Computed values

monoclinic manganese(II) metasilicate (MnSiO₃) in P2₁/c | BEEF-vdW | bulk modulus: 73 GPa [observed: bulk modulus = 102 GPa (clinopyroxene P21/c)]
fluorite-type cobalt disilicide in Fm-3m | optB88-vdW | volume: 12.9 Å³ per atom [observed: volume = 12.87 Å³/atom (diffraction)]
cubic lithium iodide (LiI) in Fm-3m | vdW-DF3-opt2 | isotropic shear modulus: 15.2 GPa | isotropic Young's modulus: 37.3 GPa | isotropic Poisson's ratio: 0.225 | elastic constant C11: 41.8 GPa | elastic constant C12: 13.1 GPa | elastic constant C13: 13.1 GPa [observed: shear modulus = 10.89 GPa (NaCl structure, polycrystal, 298 K, Voigt-Reuss-Hill average of single-crystal constants, from single-crystal elastic constants), Young's modulus = 27.45 GPa (NaCl structure, polycrystal, 298 K, Voigt-Reuss-Hill average of single-crystal constants, from single-crystal elastic constants), Poisson's ratio = 0.261 (rock salt, single crystal, 295 K, Hill average of single-crystal constants, ultrasonic pulse), C11 = 28.5 GPa (rock salt, single crystal), C12 = 14 GPa (300 K)]
Ti5Si3 in P63/mcm | PBE0 | bulk modulus: 159 GPa [observed: bulk modulus = 140 GPa (single crystal, Hill average of elastic constants measured by resonance)]
Fe2P-type Pt₂Ge in P-62m | PBE0 | lattice constant a: 6.695 Å | lattice constant c: 3.546 Å [observed: a = 6.67, c = 3.52 Å (C22)]
SbAs in R3m | r2SCAN | volume: 26.7 Å³ per atom [observed: SbAs (R-3m): volume = 25.35 Å³/atom (diffraction)]
cubic Ce-Ir compound CeIr₂ in Fd-3m | revPBE | volume: 18.7 Å³ per atom
monoclinic Li₂MoO₆Te in P2₁/c | MS2 | lattice constant a: 5.351 Å | lattice constant b: 13.024 Å | lattice constant c: 8.425 Å | cell angle β: 124.70 degrees
fcc platinum | rev-vdW-DF2 | spin moment of Pt: 0.00 μB
barium gadolinium niobate double perovskite in I4/m | r²SCANh | spin moment of Gd: 6.86 μB
NaCl-type barium monosulfide, structure relaxed with r2SCAN+rVV10 | r²SCAN with spin-orbit coupling | theoretical band gap: 2.51 eV [observed: band gap = 3.8 eV (rock salt, indirect)]
Mn₂Sc Laves phase | revPBE+D3 | lattice constant a: 4.820 Å | lattice constant c: 8.036 Å [observed: a = 5.033, c = 8.278 Å (MgZn2 type (C14))]
WCl6 in R-3 | BEEF-vdW | volume: 30.3 Å³ per atom [observed: volume = 25.50 Å³/atom (diffraction)]
NiO in Fm-3m | HSE06+D3 (remark: D3 may have made this false) | spin moment of Ni: 1.68 μB [observed: ordered moment = 2.2 μB (for Ni, 300 K, magnetic X-ray scattering)]
PbCl2-type ThS2 in Pnma | rev-vdW-DF2 | formation energy: -2.13 eV per atom [observed: formation enthalpy = -627 kJ/mol (orthorhombic)]
CsCl-type CuY | r²SCAN+rVV10 | volume: 20.5 Å³ per atom